First-principles data

Compound	Symmetry	Case	Functional	Result	lab value
Cd3Hg2Zn2Te7	R3m	antimony atom occupying a tellurium lattice site (Sb_Te) (site 3 of 7), 4.76% Sb doping	DFT-PBE	a-axis lattice constant 4.586 Å; c lattice constant 79.22 Å; mean dopant–neighbour distance over the 4 closest atoms 2.776 Å; relative change in mean atomic volume -0.375 %	-
diamond-cubic germanium (001)	Fd-3m	H-terminated 8.5 Å slab	DFT-PBEsol	excess energy per unit surface area vs. the bulk and free H2 molecules 0.600 J/m²	-
GaAl2BN4	Aem2	neutral boron on the aluminum site (B_Al) (site 1 of 2), 32-atom supercell, referenced to the pure elements	SevenNet-0+D3(BJ) (machine-learned potential)	defect formation energy 2.33 eV	-
GeCO4	P1	-	DFT-PBE	calculated band gap 4.31 eV	-
MoSSe	P-6m2	Bi substituting for Mo (next to 6 S), 1 in 8	PBE+D3(BJ)	substitution energy E_sub 5.31 eV	-
RuAl2	P-3m1	(10-10) surface, 14.8 Å film	DFT-r2SCAN	calculated band gap 0.00 eV	bulk RuAl2 (Fddd): band gap 0.3 eV (polycrystal, 95% dense, Arrhenius fit of resistivity above 500 K)
TiSiC2	R3m	neutral titanium self-interstitial (Ti_i), 28-site supercell	DFT-PBE	largest displacement of a host atom 0.878 Å	-
HfZrCN	P21/m	-	DFT-PBEsol	minimum interatomic distance 2.275 Å	-
MoS2 (moly disulfide)	-	nanosheet	HSE06@PBE	EA 3.71 eV	-
CsCl-type VFe (110)	-	d_slab = 6.0 Å	DFT-PBEsol	mean nearest-neighbour distance 2.399 Å; distance between the top and bottom atomic planes of the slab 4.128 Å; minimum interatomic distance 2.323 Å	-
GaAlAsSb	R3m	neutral As vacancy, 28-atom cell, from the pure elements	MACE-MPA-0 (machine-learned potential)	defect formation energy 2.41 eV	-
zinc-blende aluminum monophosphide	-	-	GFN1-xTB (tight binding)	average volume per atom 21.5 A^3/atom	-